Simulation summary

scandium aluminum gallium nitride ScAlGaN3 in Cm | SevenNet-l3i5 (machine-learned potential) (remark: without LO-TO splitting) | highest zone-center phonon 710 cm⁻¹
ordered Sn0.5Si1.5GeC in P3m1 | PET-MAD-S 1.6 (machine-learned potential) (remark: without LO-TO splitting) | highest zone-center phonon 825 cm⁻¹
C, sheet, -1.2% biaxial strain in its plane | SCC-DFTB+LJ (tight binding) (remark: without LO-TO splitting) | highest zone-center phonon 1863 cm⁻¹
intermetallic KMgBi in P4/nmm | PBE+D3 (remark: without LO-TO splitting) | highest zone-center phonon 260 cm⁻¹
periclase (MgO) | DFT-LDA (remark: without LO-TO splitting) | highest zone-center phonon 416 cm⁻¹; vs experimental value: highest zone-centre phonon = 396 cm⁻¹ (rocksalt, single crystal, 300 K, infrared spectroscopic ellipsometry)
hcp Cu, +2% isotropic strain within the (0001) plane | PET-OMAD-S (machine-learned potential) (remark: without LO-TO splitting) | highest zone-center phonon 253 cm⁻¹
lithium silver fluoride LiAgF2 in Pmn21 | DFT (PBE) (remark: without LO-TO splitting) | highest zone-center phonon 482 cm⁻¹
Sr2ZnN2 in I4/mmm, +2% biaxial strain in the (001) plane, other dimensions held | PET-MAD-S 1.6 (machine-learned potential) (remark: without LO-TO splitting) | highest zone-center phonon 673 cm⁻¹